Simulation summary

CuAl2-type In₂Ag | PBEsol | density of states within about 0.2 eV of the Fermi level: 0.392 states/eV per atom
tetragonal ZrO₂ (zirconium dioxide) (P4₂/nmc, tetragonal), +2% equibiaxial strain in (100) | PET-MAD-S 1.6 (machine-learned potential) | energy relative to the unstrained cell: 7.714 meV/atom | mean in-plane stress, positive in tension: 5.177 GPa
orthorhombic MoTi (Imma, orthorhombic) | r²SCAN | lowest optical phonon at the zone centre (negative if imaginary): 169.0 cm⁻¹ | electron-phonon coupling constant λ: 0.776 | electrons' mean free path at 300 K: 2.963 nm
monoclinic MnTa₂ (P2₁/m, monoclinic) | PBEsol | elastic Debye temperature: 257.3 K
tetragonal Al₄Ir₅RuMo₂ (I4/mmm, tetragonal), uniaxial strain ε = -1.6% along [100] | HSE06 | density of states within about 0.4 eV of the Fermi level: 0.206 states/eV per atom | energy relative to the unstrained cell: 4.379 meV/atom | uniaxial stress, positive in tension: -6.411 GPa
rhombohedral AuBa₂As (R3m, rhombohedral) | PET-OMAD-S (machine-learned potential) | shear modulus (Hill average): 11.49 GPa | Young's modulus (Hill average): 30.06 GPa | energy relative to the Fm-3m structure: 76.36 meV/atom | Poisson's ratio (Hill average): 0.308 | longitudinal speed of sound in a polycrystal: 2.575 km/s | transverse speed of sound in a polycrystal: 1.356 km/s
orthorhombic Ca₂SiAl (Cmcm, orthorhombic) | HSE12s | density of states within about 0.2 eV of the Fermi level: 0.437 states/eV per atom
cubic Cu₃AsS₄ (P-43m, cubic), biaxially strained by +2.4% in the (001) plane, cell otherwise fixed | HSE06 (remark: doubtful) | computed smallest direct gap: 0.778 eV [experiment: unstrained Cu3AsS4 (Pmn21): smallest direct gap = 1.44 eV (optical and photocurrent spectra)]